Calculated properties

Compound & Symmetry & Case & Method & Computed band gap [eV] & experiment \\
\hline
CdZnSe2 & P3m1 & - & PBEsol & 0.63 & CdZnSe2 (alloy, F-43m): band gap = 2.1 eV (experimental value quoted from Adachi's 2009 compilation) \\
Pb$_{2}$HfTiO$_{6}$ & Fm$\bar{3}$m & - & HSE03 & 3.41 & - \\
ordered InSe$_{0.75}$S$_{0.25}$ & P3m1 & (0001) plane strained biaxially by +1.5%, remaining dimensions unchanged & PBE+D3(BJ) & 0.27 & - \\
Li$_{7}$Sn$_{2}$ & Cmmm & +0.5% strain applied along the [010] axis & LDA+SOC & 0.00 & - \\
In$_{8}$NAs$_{4}$Sb$_{3}$ & P3m1 & - & PBEsol & 0.00 & - \\
NbTiSi$_{4}$ & F222 & - & PBE & 0.00 & - \\
Ru$_{2}$Rh & Cmcm & -0.8% strain applied along the [100] axis & r²SCAN & 0.00 & - \\
HfZrC2 & R-3m & - & AM05 & 0.00 & - \\
orthorhombic CaTiO$_{3}$ & Pnma & +1% strain applied along the [001] axis & r²SCAN & 2.84 & unstrained CaTiO3 (orthorhombic, Pnma): band gap = 3.6 eV \\
SrZrPd2Bi2 & R3m & on the lattice of SrZrPd2Sb2 & PBEsol & 0.00 & - \\
Hf$_{2}$SiN$_{4}$ & Cc & - & HSE06@PBE & 3.56 & - \\
In$_{4}$PAsSb$_{2}$ & R3m & +1% (0001) biaxial strain & PBE & 0.00 & - \\